Calculated properties

r2SCAN+rVV10 gives trigonal BaInSnH (space group No. 156) a ΔHf of -0.61 eV/atom.
r2SCAN+rVV10 gives the (001) orthorhombic Th2PtSn2Ge surface (space group No. 44) a surface energy per unit area of 0.78 J/m².
DFT (r2SCAN) gives Cs20K6Si6O25 (space group P1) a ΔHf of -2.06 eV/atom.
DFT (r2SCAN) gives RaNi12B6 (space group R-3m) a net magnetization of 0.00 Bohr magnetons per atom.
DFT (PBE) gives orthorhombic SrAl2 (space group No. 74) a net magnetization of 0.00 Bohr magnetons per atom.
DFT (r2SCAN) predicts that trigonal RbSc(HPO3)2 (space group No. 164) has a ΔHf of -2.32 eV/atom.
DFT (r2SCAN) gives AlMoReO8 (space group P3m1) a density ρ of 4.47 g cm⁻³, an E_hull (compound itself excluded from the hull) of 8 meV atom⁻¹ and an energy of cohesion of 5.80 eV/atom.
r2SCAN+rVV10 gives orthorhombic ScGaS3 (space group No. 36) a ΔHf of -1.50 eV/atom.
DFT (PBE) gives the (111) cubic Ca2Ir surface (space group No. 225) a surface energy per unit area of 0.59 J/m².
DFT (r2SCAN) gives Rb2Pd2Pt (space group P-3m1) a ΔHf of -0.09 eV/atom.
r2SCAN+rVV10 gives monoclinic SrSn3S4 (space group No. 4) a density ρ of 4.71 g cm⁻³ and an energy of cohesion of 4.09 eV/atom.
r2SCAN+rVV10 predicts that triclinic Li5Pb2Cl13 (space group No. 2) has a density ρ of 3.33 g cm⁻³, an E_hull (compound itself excluded from the hull) of 57 meV atom⁻¹ and an energy of cohesion of 3.05 eV/atom.
r2SCAN predicts that a sample of GaP grown at 1000 °C (anion share 0.6) with 10^20.52 Zn and 10^17.3 S dopant atoms per cubic centimeter has a log10 hole carrier concentration (cm-3) of 20.50, a log₁₀ of the charge carried by compensating defects in e per cm³ of 18.65, a log10 of the solubility limit in cm⁻³ of 20.40 and a chemical-potential supersaturation of 0.0647 eV.
In experiments on K2Sn2O3 (R-3m), the volume is 21.28 Å³/atom (diffraction). DFT (r2SCAN) gives cubic K2Sn2O3 (space group No. 199) an atomic volume of 20.9 A^3/atom.
DFT (r2SCAN) predicts that monoclinic TiCr3B4 (space group No. 8) has a ΔHf of -0.56 eV/atom.
In the lab, KMgF3 (Pm-3m) shows a density of 3.151 g/cm³ (perovskite, single crystal, 298 K, bulk density). DFT (r2SCAN) gives perovskite KMgF3 (space group No. 221) a density ρ of 3.17 g cm⁻³, an E_hull (compound itself excluded from the hull) of -24 meV atom⁻¹ and an energy of cohesion of 4.62 eV/atom.